First-principles data

With r2SCAN+rVV10, we obtain for Nb3VCr2Co2 [Cmcm, #63] a volume of 13.6 Å³ per atom.

With r2SCAN+D3(BJ), we obtain for SiCl2F3I [Cmce, #64] (at 0.5 GPa) a volume of 21.7 Å³ per atom.

With MACE-MPA-0 (machine-learned potential), we obtain for CoPdPt6Ni6 [Cm] a volume of 13.6 Å³ per atom.

With PET-MAD-S 1.6 (machine-learned potential), we obtain for Si5Ge3C2 [Cm] (at 3 GPa) a volume of 16.0 Å³ per atom.

Calculations on Cu3AsSeS3 [Ama2] with GGA-PBEsol yield a volume of 18.7 Å³ per atom.

With GGA-PBEsol, we obtain for CoAu3C6N6 [P-31m] (remark: doubtful: two programs disagree under PBEsol) a volume of 17.3 Å³ per atom.

Calculations on Fe7Co5PtNi [P4mm] with GGA-PBEsol yield a volume of 11.3 Å³ per atom.

With r²SCAN, we obtain for V4Zn4Co [I4/mmm] a volume of 13.1 Å³ per atom.

With SevenNet-l3i5 (machine-learned potential), we obtain for UNi4Zn [F-43m, #216] (+0.8% biaxial strain in the (001) plane) a volume of 13.5 Å³ per atom.

Calculations on C4HClN2S2 [P21/c, #14] (at 1.5 GPa) with HSE06+D3(BJ) yield a volume of 14.6 Å³ per atom. In experiments on C4HClN2S2 (P21/c) at ambient pressure, the volume is 16.40 Å³/atom (100 K, diffraction).

With MACE-MPA-0 (machine-learned potential), we obtain for ScHf3Co8 [R3m, #160] a volume of 13.6 Å³ per atom.

Calculations on PbLiSeF [P4/nmm, #129] with r²SCAN yield a volume of 19.1 Å³ per atom.

Calculations on Mg2ZrAu2Ga2 [R-3m] with PET-MAD-S 1.6 (machine-learned potential) yield a volume of 18.6 Å³ per atom.

With r2SCAN+rVV10, we obtain for C12H14Cl2N2O8 [P-1, #2] (at 3 GPa) a volume of 8.6 Å³ per atom. Measurements on C12H14Cl2N2O8 (P-1) at ambient pressure find a volume of 10.17 Å³/atom (120 K, diffraction).

Calculations on NbMoCo [Cm, #8] with r2SCAN+rVV10 yield a volume of 14.5 Å³ per atom.

With GGA-PBEsol, we obtain for BaSr2Cu4 [Immm] a volume of 25.4 Å³ per atom.

With rVV10, we obtain for AsTe2 [R-3m, #166] a volume of 29.5 Å³ per atom.

Calculations on InGa2Al3As6 [P3m1, #156] with GGA-PBEsol yield a volume of 23.7 Å³ per atom.

Calculations on CaPdP [Pmc21] with PET-OMat-S (machine-learned potential) yield a volume of 20.2 Å³ per atom.

With OFR2, we obtain for Ac2O3 [P-3m1] (-2% biaxial strain in the (0001) plane) a volume of 17.6 Å³ per atom. When unstrained Ac2O3 (P-3m1) is measured, the volume is 18.16 Å³/atom (diffraction).

Calculations on Ba4Ta2O9 [P63/m] (-1.2% uniaxial strain along [1-100]) with SevenNet-l3i5 (machine-learned potential) yield a volume of 18.3 Å³ per atom. Experiment gives unstrained Ba4Ta2O9 (P63/m) a volume of 17.83 Å³/atom (diffraction).

With r²SCAN, we obtain for chalcopyrite AgGaTe2 a volume of 30.6 Å³ per atom. When it is measured, the volume is 29.51 Å³/atom (diffraction).

With rVV10, we obtain for C5FeO5 [C2/c, #15] (+2.4% biaxial strain in the (100) plane) a volume of 15.7 Å³ per atom. In experiments on unstrained C5FeO5 (C2/c), the volume is 16.01 Å³/atom (diffraction).

Calculations on Co2Pd3Ni4 [C2/m, #12] with PET-OMat-S (machine-learned potential) yield a volume of 12.4 Å³ per atom.